Calculated properties

When Ag1 Ga1 In1 Mg1 (Cm) is calculated with PBEsol, the lattice parameter a is 7.732 Å, the unit-cell edge length b is 4.512 Å, the lattice parameter c is 5.346 Å, the ρ_calc is 6.396 g/cc, the average nearest-neighbor distance is 2.752 Å and the β (conventional cell) is 118.2 degrees.

We ran HISS+SOC on As1 Ga3 Sb2 (P3m1) (under 6 GPa) (remark: doubtful) and found that its computed minimum direct band gap is 0.357 eV.

When CsAcSe2 (P63/mmc) is calculated with PBEsol, the computed minimum direct band gap is 2.447 eV.

We ran PBEsol+DMFT on NiGe (P4/nmm) (-4.5% biaxial strain in the (110) plane) and found that its max. long-lived d moment (PM state) is 0.040 Bohr magnetons, its maximum short-time (τ = 0) d-shell moment is 0.967 Bohr magnetons and its m*/m_band is 1.149.

When Ir5 Rh1 Si4 (C2/m) is calculated with r2SCAN, the lattice parameter a is 12.33 Å, the unit-cell edge length b is 3.987 Å, the lattice parameter c is 6.896 Å, the ρ_calc is 13.91 g/cc, the average nearest-neighbor distance is 2.411 Å and the β (conventional cell) is 124.0 degrees.

When YTlSSe (P-6m2) is calculated with PBEsol (remark: without LO-TO splitting), the highest phonon wavenumber at q = 0 (without LO–TO splitting) is 280 1/cm.

We ran r2SCAN on BaInBO3F2 (P63/m) and found that its CBM effective mass is 0.51 m0.

When unstrained KF (Fm-3m) is measured, the band gap is 10.9 eV. When potassium fluoride (Fm-3m) ((111) biaxial strain, ε = -0.8%) is calculated with r2SCAN, the computed electronic band gap is 6.95 eV.

We ran r2SCAN on Au1 Ga1 Pd2 Sn1 (P3m1) and found that its density of states N(E) averaged over approximately EF ± 0.2 eV is 0.387 states/eV per atom, its Drude ħω_p (rms average over x, y and z) is 6.106 eV, its ħω_p,ab is 6.719 eV, its c-axis Drude plasma frequency is 4.641 eV, its product of resistivity and electron mean free path, averaged over directions is 11.54 10⁻¹⁶ Ω m² and its bulk resistivity × MFP, basal plane is 9.798 10⁻¹⁶ Ω m².

When Mn2CoGa (F-43m) (+3.6% biaxial strain in the (001) plane, other dimensions held) is calculated with SevenNet-l3i5 (machine-learned potential) (remark: without LO-TO splitting), the highest phonon wavenumber at q = 0 (without LO–TO splitting) is 212 1/cm.

When Cd1 La1 Lu1 O6 Si1 (R3) is calculated with BEEF-vdW, the formation energy is -2.74 eV atom⁻¹.

When Ba2Mg2P2O (I4/mmm) is calculated with r2SCAN, the hole conductivity effective mass (directional harmonic mean) is 0.692 m0.

When ZrSnS2Te2 (P3m1) is calculated with r²SCAN+D3(BJ) (remark: without LO-TO splitting), the highest phonon wavenumber at q = 0 (without LO–TO splitting) is 303 1/cm.

We ran AM05 on BaAu2P4 (I4/mmm) and found that its density of states N(E) averaged over approximately EF ± 0.2 eV is 0.384 states/eV per atom.

When A15 Nb3Sn (Pm-3n) (+2% uniaxial strain along [111], other dimensions held) is calculated with v2-sregTM, the density of states N(E) averaged over approximately EF ± 0.2 eV is 1.437 states/eV per atom.

When S1 Sn1 Te1 (R-3m) (at the lattice parameters of TiSTe) is calculated with rev-vdW-DF2, the density of states N(E) averaged over approximately EF ± 0.2 eV is 0.450 states/eV per atom.

We ran vdW-DF-cx on Hf2Se4BrCl3 (P1) (remark: doubtful: it includes the strain energy of another functional's geometry) and found that its formation energy is -1.34 eV atom⁻¹.

When Cu2 La2 N1 Sb2 (I4/mmm) is calculated with mBEEF, the formation energy is -0.62 eV atom⁻¹.

When Hf1 S5 Se1 Sn2 (Cm) is calculated with PET-MAD-S 1.6+D3(BJ) (machine-learned potential), the formation energy is -0.96 eV atom⁻¹.

When HfZrVN2 (R3m) is calculated with PET-OMAD-S (machine-learned potential) (remark: without LO-TO splitting), the highest phonon wavenumber at q = 0 (without LO–TO splitting) is 543 1/cm.

When Hg5S3SeTe (R3m) is calculated with r²SCAN+D3(BJ)-ATM, the atomic volume is 28.1 Å³/atom.

When cubic Laves phase Be2Cu is calculated with PET-OMat-S (machine-learned potential), the atomic volume is 8.9 Å³/atom.

We ran PBEsol on Al1 Ga3 Hg2 Se4 (Cm) (remark: doubtful) and found that its CBM effective mass is 0.32 m0.

We ran r²SCAN+rVV10 on HfWS2Te2 (P3m1) and found that its ρ_calc is 7.969 g/cc, its average nearest-neighbor distance is 2.590 Å, its lattice parameter a is 3.508 Å, its lattice parameter c is 13.33 Å and its average distance from the Hf site to its 3 nearest neighbors is 2.493 Å.